Computed values

Formula & Space group & Case & Method & Remark & Result & lab value \\
\hline
RuCo2NiRh2Al6 & Pmm2 & - & TM & doubtful: it includes the strain energy of another functional's geometry & heat of formation -0.78 eV/atom & - \\
FeCaC & P4/nmm & (101) slab, thickness t = 12.6 Å & HSE12s & - & E$_{vac}$ − E$_{F}$ 3.78 eV & - \\
lead iodide & P3m1 & 2D sheet, 2-layer stack & HSE12 & - & calculated direct gap E$_{g}$,dir 3.459 eV & PbI2 (R-3m): band gap 2.98 eV (film, 1 layer, scanning tunnelling spectroscopy) \\
Al$_{6}$NiCo$_{3}$Ru$_{2}$ & Pmmm & neutral Ni$_{\mathrm{Al}}$ (next to 6 Al, 4 Co, 2 Ni and 2 Ru), 24 atoms per supercell, pure elements as reference & HSE06 & doubtful: it includes the strain energy of another functional's geometry & formation enthalpy 0.79 eV & - \\
GaCaBa & P4/nmm & (101) slab, thickness t = 12.9 Å & PBEsol & - & calculated band gap 0.00 eV & - \\
Al$_{4}$PdSi & R-3m & - & PET-OMat-S (machine-learned potential) & - & mean atomic volume 17.8 Å^3/atom & - \\
AlNi$_{2}$Pt$_{6}$ & C2/m & (100) slab, thickness t = 8.1 Å & r2SCAN & - & density of states within about 0.2 eV of the Fermi energy 0.735 states/eV per atom; spin polarization near the Fermi level -39.68 %; maximum local spin moment 1.178 Bohr magnetons & - \\
Ti$_{2}$NbHf$_{3}$C$_{6}$ & C2/m & neutral Hf$_{\mathrm{Ti}}$, 24 atoms per supercell, pure elements as reference & HSE06 & doubtful: it includes the strain energy of another functional's geometry & formation enthalpy -0.09 eV & - \\
Sr5InGe2 & Fmmm & Al substituting for In, 1 in 4 & HSE06 & - & substitution energy E$_{sub}$ 0.87 eV & - \\
VCo5 & Cmmm & (100) surface, 8.7 Å film & PBEsol & doubtful & mean nearest-neighbor separation 2.403 Å; distance between the top and bottom atomic planes of the slab 6.921 Å; shortest interatomic distance d$_{min}$ 2.369 Å & - \\
Mn$_{4}$NbTi$_{3}$ & Pmmm & - & r2SCAN & doubtful: the average over energy may be far from the value at the Fermi level itself, and can even change the other way & density of states within about 0.4 eV of the Fermi energy 1.015 states/eV per atom & - \\
SnInAg$_{5}$ & P4/mmm & neutral V$_{\mathrm{Sn}}$, supercell of 28 atoms & HSE12 & doubtful & density of states within about 0.4 eV of the Fermi energy 0.304 states/eV per atom & - \\